DFT results

crystal	symmetry	system	functional	remark	result	measured
Ti2AgAl3	P3m1	(11-20) slab, 5.8-Å-thick slab	HSE12s	-	DOS within ~0.2 eV of EF 0.535 states/eV per atom	-
Ge2SiC	Pm	In substituting for Si (next to 3 C), 1 in 6	GFN1-xTB (tight binding)	-	DOS within ~0.4 eV of EF 0.182 states/eV per atom	-
ordered Hf0.5Zr0.5Ga	I-4m2	-	r2SCAN	-	heat of formation -0.67 eV per atom	-
TlSbTeO6	P312	(11-20) slab, 5.3-Å-thick slab	r2SCAN	-	surface energy per unit area 0.73 J/m2	-
Ta3TiCu6Ga2	Cm	-	v2-sregTM	-	DOS within ~0.4 eV of EF 0.855 states/eV per atom	-
InSb3S6	P21/m	freestanding sheet, 2 layers thick	HISS+SOC	doubtful: the cells may differ in a second way, such as a distortion that only some of them made, so their differences needn't come from the stated change	calculated VBM–CBM gap 1.56 eV	-
Ti3Cu2O	P4132	(001) surface, 8.3 Å film	MACE-MPA-0 (machine-learned potential)	-	surface energy per unit area 1.92 J/m2	-
Ni3PtTiSi3	Cmm2	-	HSE03	-	calculated VBM–CBM gap 0.00 eV	-
Yb5Si3	P63/mcm	(10-11) slab, 7.1-Å-thick slab	HSE06	doubtful: the cells may differ in a second way, such as a distortion that only some of them made, so their differences needn't come from the stated change	DOS within ~0.2 eV of EF 0.797 states/eV per atom	-
HgIn2PbCl4	C2/m	(010) slab, 10.8-Å-thick slab	HSE06	-	VBM depth below vacuum 5.48 eV	-
Sr2Rh2Ga3	C2/m	-	r2SCAN	-	DOS within ~0.4 eV of EF 0.420 states/eV per atom	-
Zr3SnN	Cmcm	(100) slab, 5.1-Å-thick slab	r²SCAN+rVV10	-	surface energy per unit area 2.15 J/m2	-
SrPb3Cu2O6	C2	-	MACE-MPA-0 (machine-learned potential)	-	volume 15.4 Å^3/atom	-
D022 NbAl3	-	point defect In_Nb, doped with 20% indium	PBEsol	-	DOS within ~0.4 eV of EF 0.428 states/eV per atom	-
Ti4Ir2Ru	P-1	-	HSE06	doubtful: the average over energy may be far from the value at the Fermi level itself, and can even change the other way	DOS within ~0.4 eV of EF 0.348 states/eV per atom	-
Ba2CdTe3	Pnma	-	HSE06	-	calculated width of the largest electronic gap close to EF 2.198 eV; calculated electronic gap between occupied and empty levels 2.198 eV	-
ZrTiAg	-	(101) film, about 10 Å thick	HSE12	-	WF 3.65 eV	-
CuAl3	R-3m	(11-20) slab, 5.6-Å-thick slab	LDA	doubtful	DOS within ~0.2 eV of EF 0.345 states/eV per atom	-
ScPdIn2	C2/m	(110) slab, 11.2-Å-thick slab	AM05	-	DOS within ~0.2 eV of EF 0.708 states/eV per atom	-
Na2ThAs2	P-3m1	point defect V_As^0, 45-atom supercell	r2SCAN	-	average outward movement of the atoms coordinating the defect site -0.025 Å; largest displacement magnitude among host-lattice atoms 0.298 Å	-
CsNaTe	P4/nmm	(100) surface, 10.5 Å film	PBEsol	-	VBM depth below vacuum 3.63 eV	-
Cd2Hg3STe4	Cm	-	PBEsol	-	volume 32.5 Å^3/atom	-
FrCsAu6Se4	C2/m	-	PET-MAD-S 1.6 (machine-learned potential)	-	bulk elastic modulus 13 GPa	-
SbSeCl	P63mc	point defect Te_Se, 1 out of 18	HSE06+D3(BJ)	-	substitutional energy 0.23 eV	-
InAl2BP4	C2	point defect Si_B, 1 out of 6	PBEsol	-	substitutional energy -0.86 eV	-
KTaO3	Amm2	-	r2SCAN	-	volume 12.8 Å^3/atom	KTaO3 (Pm-3m): volume = 12.69 Å³/atom (298 K, diffraction)
ordered Ta0.25Nb0.75O2	Immm	(001) slab, 7.0-Å-thick slab	optPBE-vdW	doubtful: the cell may not be fully relaxed	WF 4.48 eV	-
ordered Sc0.125In0.75Ga0.125N	C2/m	point defect N_i^0, 32-atom simulation cell, with respect to the elemental phases	SevenNet-0 (machine-learned potential)	-	ΔEf 1.25 eV	-
AcAt3	-	film, in (0001) orientation,, approx. thickness 12 Å, I instead of the outermost At	sX-LDA	-	EA 3.25 eV	-
LiCd2GaS4	I-42m	point defect V_Li^0, 32-atom simulation cell, with respect to the elemental phases	GAM	-	ΔEf 3.42 eV	-
TlAsF6	R-3	(11-20) slab, 11.3-Å-thick slab	PET-MAD-S 1.6 (machine-learned potential)	-	surface energy per unit area 0.13 J/m2	-
ZrVGe	I4/mmm	(001) slab, 21.6-Å-thick slab	PET-MAD-S 1.6 (machine-learned potential)	-	surface energy per unit area 1.72 J/m2	-